Simulation summary

ordered Hf0.5Ti0.5Si in Pmc2_1, no. 26 | DFT (LDA) (remark: doubtful: it includes the strain energy of another functional's geometry) | formation enthalpy: -0.8 eV/atom
(110) beta-Cu2P2O7 surface, 15.6 Å film | DFT-PBE | maximum spin magnetic moment on a single atom: 0.634 Bohr magnetons
alpha′-Ag3In in Pm-3m, (111) surface, 9.6 Å film | DFT-r2SCAN | WF: 4.5 eV
(100) D022 ZrAl3 surface, 7.9 Å film | DFT-PBE | mean distance to the closest neighbouring atom: 2.781 Å | film thickness measured between the outermost atomic centers: 6.030 Å | minimum interatomic distance: 2.760 Å
stishovite (SiO2) in P4_2/mnm, no. 136 | r2SCAN+rVV10 | theoretical largest spacing between adjacent energy levels near the Fermi level: 6.560 eV | theoretical energy gap between occupied and unoccupied states: 6.560 eV; vs experiment: optical gap 8.75 eV (single crystal, 290 K, optical absorption threshold)
ordered W0.5Mo0.5S2 in C2/m, no. 12 | PBE+D3(BJ) | theoretical energy band gap: 0.8 eV; vs experiment: W0.5Mo0.5S2 (alloy, P63/mmc): band gap 1.4 eV (photoluminescence at ambient conditions)
1T-NbS2 in P-3m1, no. 164, 2D sheet, 1 layer | PBE+D3(BJ) | WF: 5.3 eV
In in R-3m, (0001) surface, 22.7 Å film | PET-OMat-S (machine-learned potential) | γ_surf: 0.3 J/m²; vs experiment: In (I4/mmm): mean surface energy 0.6 J/m²
(110) bcc V surface, 12.7 Å film | DFT-PBE | mean distance to the closest neighbouring atom: 2.528 Å | film thickness measured between the outermost atomic centers: 10.35 Å | minimum interatomic distance: 2.500 Å
beta-Y2Si2O7, neutral Si-site vacancy, 33-atom cell, from the pure elements | r2SCAN+D3(BJ)-ATM | ΔE_f: 16.1 eV
B20 MnSi in P213 | DFT-PBEsol | magnetic moment: 0.5 μB per atom; vs experiment: saturation moment per atom 0.2 μB (magnetization measurement)
(11-20) ordered Cd0.5Zn0.5Te surface in R3m, no. 160, 9.0 Å film | PBE+D3(BJ) | γ_surf: 0.4 J/m²
NaLi2S3 in Amm2, no. 38 | DFT-HSE06 | theoretical energy band gap: 1.2 eV
(100) MoPtNi surface in Imm2, no. 44, 5.4 Å film | DFT-r2SCAN (remark: doubtful: it includes the strain energy of another functional's geometry) | γ_surf: 2.4 J/m²
TaPtSe4 in P-3m1, neutral Se-on-Pt antisite, 24-atom cell, from the pure elements | optB88-vdW (remark: doubtful: it includes the strain energy of another functional's geometry) | ΔE_f: 1.5 eV
(100) AgCuAs2S2 surface in Pmn2_1, no. 31, 5.8 Å film | DFT-PBE | γ_surf: 0.3 J/m²